CuNiCo (P4mm) by DFT-r2SCAN (remark: without LO-TO splitting) → highest Γ-point phonon frequency 287 cm^-1
InCuZr (P63/mmc) by DFT-PBEsol → K_0 120 GPa
TiSrF6 (R-3m) by DFT-PBEsol → theoretical electronic band gap 4.41 eV
Li3NaCs4Se4 (I-42m) by PET-OMAD-S+D3(BJ) (machine-learned potential) → v_t (polycrystal) 1.758 km/s, elastic Debye temperature θ_D 193.8 K
Sr2SiO4 (I4/mmm), on the lattice of Ca2SiO4 by WC → theoretical smallest valence-to-conduction band gap at the same k-point 4.389 eV
HfSiP2 (Pm) by DFT-PBEsol → theoretical electronic band gap 0.00 eV
Mn3Co (Pm-3m) by RPA@r2SCAN (remark: doubtful) → E_form 0.07 eV/atom
Al4Li4Si3Ge (P-43m) by PBE0 (remark: doubtful: it includes the strain energy of another functional's geometry) → ΔE_mix vs. F-43m LiAlGe and F-43m LiAlSi 0.064 meV/atom
fluorite-type SrCl2 by DFT-HSE06 → theoretical electronic band gap 6.58 eV [experimental value: band gap = 7.5 eV (Cl K and L2)]
InNaSTe (Cc) by r2SCAN+SOC → E_form -0.91 eV/atom
CsRb2KH4 (P4/mmm) by DFT-PBEsol → mean atomic volume 26.6 Å3/atom
GaSrPO (P3m1) by DFT-PBEsol → ε_s 13.0
CrB-type NbB (Cmcm) by DFT (LDA) → mean atomic volume 11.1 Å3/atom [experimental value: volume = 11.39 Å³/atom (diffraction)]
Nb3LiO8 (Cm), under 2 GPa by DFT-PBEsol → lowest q = 0 optical phonon frequency ν_opt (minus sign if imaginary) 70.26 cm^-1, relative permittivity ε_r (electronic contribution, averaged over directions) 4.954, zero-frequency electronic refractive index (directional average) 2.226
In2AuAsTe2 (I-4m2) by PET-OMAD-S (machine-learned potential) → lowest q = 0 optical phonon frequency ν_opt (minus sign if imaginary) 24.88 cm^-1
Al3In3P5Sb (Cm) by PET-OMat-S (machine-learned potential) → elastic Debye temperature θ_D 329.8 K
GaMnTi (I4mm) by DFT-r2SCAN (remark: without LO-TO splitting) → highest Γ-point phonon frequency 329 cm^-1
In2ZnCu2Se3S2 (Cm) by DFT-PBEsol → G_H 25.28 GPa, VRH Young's modulus 67.46 GPa, highest phonon frequency at q = 0 for the cell used in the calculation 327.0 cm^-1, ΔE_mix vs. Cm Cu2ZnIn2S5 and Cm Cu2ZnIn2Se5 1.335 meV/atom, isotropic Poisson ratio (VRH) 0.334, v_L (polycrystal) 4.345 km/s
W4SeTe7 (Cm), -1.6% [001] uniaxial strain by optB88-vdW → theoretical electronic band gap 0.87 eV
NiRuNbMg (F-43m) by WC → DOS near E_F (about ±0.2 eV) 0.855 states/eV per atom, mean carrier speed at the Fermi energy 3.137 10⁵ m/s
Cu2Sb-type MnAlGe (P4/nmm), -1% uniaxial strain along [001] by DFT-PBEsol (remark: without LO-TO splitting) → highest Γ-point phonon frequency 346 cm^-1
MgCdSe2 (P-4m2), +1.5% biaxial strain in the (100) plane by DFT-PBEsol (remark: without LO-TO splitting) → highest Γ-point phonon frequency 306 cm^-1
ScAlN2 (C2/m), -1% uniaxial strain along [100] by TM → total energy per atom referenced to zero strain 1.520 meV/atom, longitudinal stress in uniaxial tension (+) or compression (−) -4.542 GPa
Mo3TiB4 (Pmm2) by DFT-r2SCAN → ρ(300 K) 18.0 uOhm cm